Calculated properties

| compound | symmetry | system | theory | remark | result | experimental value |
|---|---|---|---|---|---|---|
| Gd3RbNa2S6 | C2/m | - | AM05+U | - | magnetization M 1.75 μB per atom | - |
| monoclinic SrPdAuSiGe | C2 | - | DFT-LDA | - | average DOS within approximately ±0.4 eV of the Fermi level 0.443 states/eV per atom; energy relative to the composition-weighted average of SrPdAuSi2 and SrPdAuGe2 in their I-4m2 forms -1.132 meV per atom | - |
| LaBiFeAlO6 | R3 | - | GGA-PBEsol | not the ground state | elastic tensor component C44 75.73 GPa; largest atomic spin magnetic moment 3.876 Bohr magnetons; polycrystalline Poisson's ratio ν (Hill average) 0.291; longitudinal sound velocity v_l (polycrystalline) 5.945 km s⁻¹; v_t (polycrystal) 3.227 km s⁻¹; Debye temperature Θ_D from the average sound velocity 475.4 K | - |
| rhombohedral YInCO | R-3m | - | GGA-PBEsol | - | elastic tensor component C13 83.28 GPa; elastic tensor component C33 216.3 GPa; elastic tensor component C44 54.40 GPa; polycrystalline Poisson's ratio ν (Hill average) 0.271; longitudinal sound velocity v_l (polycrystalline) 6.130 km s⁻¹; v_t (polycrystal) 3.434 km s⁻¹ | - |
| tetragonal lanthanum ruthenium gallium carbide LaRu2Ga2C | P4/mmm | - | r²SCAN+SOC | - | average DOS within approximately ±0.2 eV of the Fermi level 0.551 states/eV per atom | - |
| tetragonal BaAuIn3 intermetallic | I4mm | +2% equibiaxial strain in (110) | GGA-PBEsol | - | volume per atom 27.6 Å^3/atom | - |
| orthorhombic InGaAsSb | Pmm2 | - | revTPSS | - | volume per atom 28.7 Å^3/atom | - |
| tetragonal gallium tin telluride Ga2SnTe | I-42d | - | GAM | - | G_Hill 19.03 GPa; E_Hill 46.67 GPa; elastic tensor component C11 46.59 GPa; elastic tensor component C12 20.18 GPa; elastic tensor component C13 18.57 GPa; elastic tensor component C33 48.17 GPa | - |
| monoclinic Si | C2/m | - | Tersoff (force field) | - | volume per atom 21.1 Å^3/atom | Si (Fd-3m): volume 20.02 Å³/atom (diffraction) |
| hexagonal HfReSe2Te2 | P-6m2 | - | optB88-vdW | - | volume per atom 25.7 Å^3/atom | - |
| CuAuIn4 | P4/mmm | - | PET-OMAD-S (machine-learned potential) | - | volume per atom 21.9 Å^3/atom | - |
| monoclinic PtCo4Pd intermetallic | P2/m | constrained to the MnCo4Pd lattice | r2SCAN meta-GGA | - | calculated E_gap 0.00 eV | - |
| orthorhombic barium calcium sulfide Ba2CaS3 | Immm | - | r2SCAN meta-GGA | without LO-TO splitting | highest-frequency Γ mode without LO–TO splitting 230 1/cm | - |
| trigonal HfPt2S4Se2 | P-3m1 | constrained to the HfSn2S4Se2 lattice | r2SCAN meta-GGA | - | calculated minimum vertical band gap 1.337 eV | - |
| orthorhombic FeCo3Ni2Zn2N2 | Fmmm | - | r2SCAN meta-GGA | - | volume per atom 10.5 Å^3/atom | - |
| monoclinic barium strontium magnesium antimonide Ba2SrMg2Sb4 | C2/m | - | PET-OMAD-S (machine-learned potential) | - | E_f -0.88 eV/atom | - |
| TiRhNiAl | F-43m | - | r2SCAN meta-GGA | - | volume per atom 13.4 Å^3/atom | - |
| tetragonal Y6Ru4AgAu intermetallic | I4/mmm | - | r2SCAN meta-GGA | - | volume per atom 20.8 Å^3/atom | - |
| trigonal CsK2ScP2O8 | P-3m1 | +2.4% [11-20] uniaxial strain, lateral dimensions fixed | GGA-PBEsol | without LO-TO splitting | highest-frequency Γ mode without LO–TO splitting 1131 1/cm | - |
| orthorhombic Zr5Al intermetallic | Cmmm | - | GGA-PBEsol | - | average DOS within approximately ±0.2 eV of the Fermi level 1.080 states/eV per atom; G_Hill 35.28 GPa; E_Hill 94.90 GPa; polycrystalline Poisson's ratio ν (Hill average) 0.345; longitudinal sound velocity v_l (polycrystalline) 4.840 km s⁻¹; v_t (polycrystal) 2.356 km s⁻¹ | - |
| rhombohedral magnesium cadmium zinc oxide MgCd2Zn2O5 | R3m | - | r2SCAN meta-GGA | - | minimum optical phonon frequency ω_min at the Γ point (imaginary modes negative) 33.52 1/cm; direction-averaged lattice contribution to the thermal conductivity at 300 K 12.80 W m-1 K-1; κ_lat ⊥ c at 300 K 16.77 W m-1 K-1; directionally averaged lattice thermal conductivity at 300 K without isotope scattering 13.48 W m-1 K-1 | - |
| trigonal MgTlO6I | P312 | - | MACE-MPA-0 (machine-learned potential) | without LO-TO splitting | highest-frequency Γ mode without LO–TO splitting 630 1/cm | - |
| tetragonal SnSiSe4 | I-4 | - | mBJ | doubtful | hole conductivity effective mass (directional harmonic mean) 0.862 m₀ | - |
| monoclinic SnGe3O8 | P2/m | - | DFT-LDA | - | calculated minimum vertical band gap 1.061 eV | - |
| hexagonal barium calcium selenide BaCa3Se4 | P63/mmc | - | MACE-MPA-0 (machine-learned potential) | - | elastic tensor component C44 31.18 GPa; polycrystalline Poisson's ratio ν (Hill average) 0.243; longitudinal sound velocity v_l (polycrystalline) 4.509 km s⁻¹; v_t (polycrystal) 2.626 km s⁻¹; Debye temperature Θ_D from the average sound velocity 281.9 K | - |
| TiMnCoSn | F-43m | +1.5% biaxial strain in the (001) plane | PET-OMat-S (machine-learned potential) | without LO-TO splitting | highest-frequency Γ mode without LO–TO splitting 250 1/cm | - |
| orthorhombic Sr2PtAl intermetallic | Amm2 | - | GGA-PBEsol | - | average DOS within approximately ±0.2 eV of the Fermi level 0.630 states/eV per atom; average Fermi velocity 4.171 10⁵ m/s; G_Hill 15.27 GPa; E_Hill 40.35 GPa; Drude ħω_p (rms average over x, y and z) 3.491 eV; direction-averaged ρλ 21.71 10⁻¹⁶ Ω m² | - |
| cubic vanadium germanide V7Ge | Pm-3 | - | GGA-PBEsol | - | minimum optical phonon frequency ω_min at the Γ point (imaginary modes negative) 147.8 1/cm; λ_e-ph 0.691; electronic MFP λ_e (T = 300 K) 1.560 nm | - |
| hexagonal tantalum molybdenum nitride TaMoN2 | P-6 | - | DFT-LDA | - | E_f -1.13 eV/atom | - |
| trigonal potassium yttrium sulfide KYS2 | P-3m1 | constrained to the KBiS2 lattice | HSE06 hybrid DFT | - | mean distance to the closest neighbouring atom 2.919 angstrom; mean distance between the yttrium site and the 6 closest atoms 2.789 angstrom | - |
| rhombohedral sodium radium phosphide Na4RaP2 | R-3m | - | PBEsol+SOC | - | CBM effective mass 0.09 m₀ | - |
| SnGe2SiO8 | C2/m | - | PET-OMAD-S (machine-learned potential) | - | volume per atom 9.6 Å^3/atom | - |